{"compound": "BaRuNiAs2", "space_group": "I-4m2", "system": "neutral Ba vacancy, supercell size: 25 atoms, reference: pure elements", "method": "rev-vdW-DF2", "formation energy [eV]": 2.35}
{"compound": "Zr2Nb3SiCN3", "space_group": "Cm", "method": "MACE-MPA-0 (machine-learned potential)", "remark": "doubtful: it relaxed to a cell whose proportions differ from the given one's by over 8%", "ΔHf [eV atom⁻¹]": -0.85}
{"compound": "SnSiO4", "space_group": "C2221", "system": "neutral O interstitial, 24-atom cell, from the pure elements", "method": "PBEsol+D3(BJ)", "remark": "doubtful: it includes the strain energy of another functional's geometry", "formation energy [eV]": 1.31}
{"compound": "ordered BiSbSe0.5Te0.5S2", "system": "2D form", "method": "PBE", "mean nearest-neighbour distance [angstrom]": 2.751, "out-of-plane distance between the outermost atoms [angstrom]": 7.112, "lattice parameter a [angstrom]": 4.078, "unit-cell parameter b [angstrom]": 7.069, "average distance between Te and its 3 nearest neighbours [angstrom]": 3.011, "average distance between S and its 3 nearest neighbours [angstrom]": 2.777}
{"compound": "ordered Cs0.5K0.5BiO3", "space_group": "Fm-3m", "method": "MACE-MPA-0 (machine-learned potential)", "remark": "doubtful: the cell and its end members may not have kept one structure", "enthalpy of mixing ΔH_mix from the Pm-3m end members CsBiO3 and KBiO3 [meV/atom]": 8.300}
{"compound": "Ag2BiO3", "space_group": "Pc", "method": "HSE06", "calculated gap between the highest occupied and lowest unoccupied levels [eV]": 1.401}
{"compound": "zinc-blende gallium arsenide", "space_group": "F-43m", "method": "r2SCAN", "calculated band gap Eg [eV]": 0.66, "lab value": "band gap = 1.42 eV (sphalerite, 298 K)"}
{"compound": "BiSbTe3", "space_group": "P21/m", "system": "sheet, 2 layers", "method": "RPBE+D3(BJ)", "electron affinity (EA) [eV]": 4.26}
{"compound": "PtPBr", "space_group": "P3m1", "system": "neutral P vacancy, supercell size: 27 atoms, reference: pure elements", "method": "rev-vdW-DF2", "formation energy [eV]": 2.09}
{"compound": "GeC3", "space_group": "P-4m2", "method": "PBEsol", "G_VRH [GPa]": 234.7, "Young's modulus (Voigt–Reuss–Hill average) [GPa]": 545.0, "elastic stiffness constant C11 [GPa]": 588.2, "elastic stiffness constant C12 [GPa]": 38.93, "elastic stiffness constant C13 [GPa]": 136.1, "elastic stiffness constant C33 [GPa]": 625.6}
{"compound": "Mg3BrCl5", "system": "2D form", "method": "PBEsol", "mean nearest-neighbour distance [angstrom]": 2.513, "out-of-plane distance between the outermost atoms [angstrom]": 2.932, "lattice parameter a [angstrom]": 6.315, "average distance between Cl and its 3 nearest neighbours [angstrom]": 2.501, "average distance between Br and its 3 nearest neighbours [angstrom]": 2.646}
{"compound": "lead telluride", "space_group": "I4/mmm", "system": "neutral Pb vacancy, (001) biaxial strain ε = +1%, 32-atom cell, Pb-rich limit", "method": "r2SCAN+rVV10", "remark": "doubtful: it includes the strain energy of another functional's geometry", "formation energy [eV]": 2.43}
{"compound": "L10 NiFe", "space_group": "P4/mmm", "system": "(110) surface, 14.0 Å film", "method": "WC", "net magnetic moment μ [μ_B/atom]": 1.63}
{"compound": "inverse spinel magnesium gallate", "space_group": "Imma", "system": "neutral Ga vacancy (4-fold site), 28-atom host supercell", "method": "r2SCAN", "mean radial displacement of the defect's first coordination shell (positive outward) [angstrom]": 0.205, "maximum change in position of a host atom [angstrom]": 0.214}
{"compound": "Ge3SSeTe", "space_group": "Cm", "system": "P substituting for Se, substituted fraction x = 1/4", "method": "LDA", "remark": "doubtful: it includes the strain energy of another functional's geometry", "substitutional energy [eV]": 0.65}
{"compound": "monoclinic sodium nickel oxide", "system": "neutral Ni antisite on the Na site, 36-atom host supercell", "method": "PBEsol", "remark": "doubtful", "mean radial displacement of the defect's first coordination shell (positive outward) [angstrom]": -0.225, "maximum change in position of a host atom [angstrom]": 0.498}
{"compound": "HfZrTiGeO8", "space_group": "I-4", "system": "neutral O interstitial, 24-atom cell, from the pure elements", "method": "PBEsol", "formation energy [eV]": 2.02}
{"compound": "ScGa3O6", "space_group": "R3", "method": "PBE", "static k value": 18.2}
{"compound": "Au2P3", "space_group": "C2/m", "method": "PET-OMat-S (machine-learned potential)", "V/N [A^3/atom]": 19.4, "lab value": "volume = 18.77 Å³/atom (diffraction)"}
{"compound": "α-cristobalite-like carbon dioxide(100) slab", "system": "d_slab = 4.0 Å", "method": "PBE", "ionisation energy [eV]": 7.42}
{"compound": "TiSnO4", "space_group": "F-43m", "system": "Ga substituting for Ti, substituted fraction x = 1/4", "method": "PBEsol", "lattice parameter a [angstrom]": 8.609, "mean dopant–neighbour distance over the 4 closest atoms [angstrom]": 1.804, "ΔV_atom/V_atom [%]": 0.041}
{"compound": "W2MoSi6", "space_group": "Fmmm", "system": "neutral Si vacancy (next to 3 Mo, 5 Si and 2 W), supercell size: 27 atoms, reference: pure elements", "method": "LAK", "remark": "doubtful: it includes the strain energy of another functional's geometry", "formation energy [eV]": 2.68}
{"compound": "Si4CSn3", "space_group": "Pmm2", "method": "PBE", "lattice parameter a [angstrom]": 3.922, "unit-cell parameter b [angstrom]": 8.075, "c [angstrom]": 5.653, "ρ_calc [g cm⁻³]": 4.457, "mean nearest-neighbour distance [angstrom]": 2.313, "average distance between C and its 4 nearest neighbours [angstrom]": 2.199}
{"compound": "ScBiSb2Te6", "space_group": "Pm", "method": "PBE+D3(BJ)", "ρ_calc [g cm⁻³]": 6.667, "mean nearest-neighbour distance [angstrom]": 2.955, "lattice parameter a [angstrom]": 7.398, "unit-cell parameter b [angstrom]": 4.230, "c [angstrom]": 10.36, "conventional unit cell angle β [degrees]": 104.1}